Simulation summary

formula  symmetry  method  remark  result  lab value
AuCrSe4  P2/m  r²SCAN  may be too low, without LO-TO splitting  maximum phonon frequency 277 cm⁻¹  -
tavorite LiV(PO₄)F  -  r2SCAN+U  -  maximum phonon frequency 1194 cm⁻¹; highest long-wavelength LO phonon frequency ωLO 1177 cm⁻¹; ⟨ωph⟩ 458 cm⁻¹; Debye temperature from the mean phonon frequency 878 K; maximum phonon gap 269 cm⁻¹; ZPE 85.2 meV atom⁻¹  -
(HNO₃)(XeF₂)  Pnma  r2SCAN+rVV10  -  maximum phonon frequency 3312 cm⁻¹; ⟨ωph⟩ 587 cm⁻¹; Debye temperature from the mean phonon frequency 1126 K; maximum phonon gap 1541 cm⁻¹; ZPE 109.1 meV atom⁻¹; specific heat capacity at constant volume cV (T = 298 K) 0.565 kJ/(kg K)  -
KCu(CO₃)F  Pmc2₁  r²SCAN  -  maximum phonon frequency 1587 cm⁻¹; highest long-wavelength LO phonon frequency ωLO 1587 cm⁻¹; ⟨ωph⟩ 448 cm⁻¹; Debye temperature from the mean phonon frequency 860 K; maximum phonon gap 277 cm⁻¹; ZPE 83.4 meV atom⁻¹  -
Sr₃BiN  P6₃/mmc  r2SCAN+rVV10  -  maximum phonon frequency 532 cm⁻¹; ⟨ωph⟩ 159 cm⁻¹; Debye temperature from the mean phonon frequency 304 K; maximum phonon gap 89 cm⁻¹; ZPE 29.5 meV atom⁻¹; specific heat capacity at constant volume cV (T = 298 K) 0.239 kJ/(kg K)  -
SrAgAs  P6₃/mmc  r²SCAN  may be too low, without LO-TO splitting  maximum phonon frequency 207 cm⁻¹  -
YMnInSe₃  P2₁/m  r2SCAN+rVV10  -  maximum phonon frequency 253 cm⁻¹; highest long-wavelength LO phonon frequency ωLO 253 cm⁻¹; ⟨ωph⟩ 125 cm⁻¹; Debye temperature from the mean phonon frequency 239 K; maximum phonon gap 0 cm⁻¹; ZPE 23.2 meV atom⁻¹  -
TlAgTe  Pnma  r2SCAN+rVV10  -  maximum phonon frequency 141 cm⁻¹; ⟨ωph⟩ 66 cm⁻¹; Debye temperature from the mean phonon frequency 127 K; maximum phonon gap 12 cm⁻¹; ZPE 12.4 meV atom⁻¹; specific heat capacity at constant volume cV (T = 298 K) 0.168 kJ/(kg K)  -
V3S  I-42m  r²SCAN  -  maximum phonon frequency 460 cm⁻¹; ⟨ωph⟩ 260 cm⁻¹; Debye temperature from the mean phonon frequency 499 K; maximum phonon gap 38 cm⁻¹; ZPE 48.4 meV atom⁻¹; specific heat capacity at constant volume cV (T = 298 K) 0.469 kJ/(kg K)  -
In₇S₁₀  R32  r2SCAN+rVV10  -  maximum phonon frequency 377 cm⁻¹; highest long-wavelength LO phonon frequency ωLO 377 cm⁻¹; ⟨ωph⟩ 191 cm⁻¹; Debye temperature from the mean phonon frequency 367 K; maximum phonon gap 45 cm⁻¹; ZPE 35.6 meV atom⁻¹  -
NaLa(CO₃)₂  Pmc2₁  r²SCAN  -  maximum phonon frequency 1560 cm⁻¹; highest long-wavelength LO phonon frequency ωLO 1560 cm⁻¹; ⟨ωph⟩ 532 cm⁻¹; Debye temperature from the mean phonon frequency 1021 K; maximum phonon gap 327 cm⁻¹; ZPE 99.0 meV atom⁻¹  -
PdCrO₂  R3̄m  r2SCAN+U  may be too low, without LO-TO splitting  maximum phonon frequency 711 cm⁻¹  -
orthorhombic BaCu₂S₂  -  r²SCAN  -  maximum phonon frequency 300 cm⁻¹; ⟨ωph⟩ 152 cm⁻¹; Debye temperature from the mean phonon frequency 291 K; maximum phonon gap 18 cm⁻¹; ZPE 28.2 meV atom⁻¹; specific heat capacity at constant volume cV (T = 298 K) 0.359 kJ/(kg K)  -
FeCo3  Fm-3m  r²SCAN  -  maximum phonon frequency 302 cm⁻¹; ⟨ωph⟩ 212 cm⁻¹; Debye temperature from the mean phonon frequency 406 K; maximum phonon gap 0 cm⁻¹; ZPE 39.4 meV atom⁻¹; specific heat capacity at constant volume cV (T = 298 K) 0.392 kJ/(kg K)  -
Zr2Co  I4/mcm  r²SCAN  -  maximum phonon frequency 221 cm⁻¹; ⟨ωph⟩ 145 cm⁻¹; Debye temperature from the mean phonon frequency 278 K; maximum phonon gap 0 cm⁻¹; ZPE 26.9 meV atom⁻¹; specific heat capacity at constant volume cV (T = 298 K) 0.297 kJ/(kg K)  Debye temperature = 260 K (polycrystal, calorimetric, T^3 term of low-temperature specific heat at 9 T)
TlZrF5  P21/c  r²SCAN  -  maximum phonon frequency 616 cm⁻¹; ⟨ωph⟩ 247 cm⁻¹; Debye temperature from the mean phonon frequency 474 K; maximum phonon gap 12 cm⁻¹; ZPE 46.0 meV atom⁻¹; specific heat capacity at constant volume cV (T = 298 K) 0.385 kJ/(kg K)  -